Na5B2P3O13 (P21): theory against experiment

### Volume
| source | value | notes |
|---|---|---|
| expt. | 11.79 Å³/atom | diffraction |
| r2SCAN | 11.65 Å³/atom | calculated |

### Density
| source | value | notes |
|---|---|---|
| expt. | 2.68 g/cm³ | - |
| r2SCAN | 2.71 g/cm³ | calculated |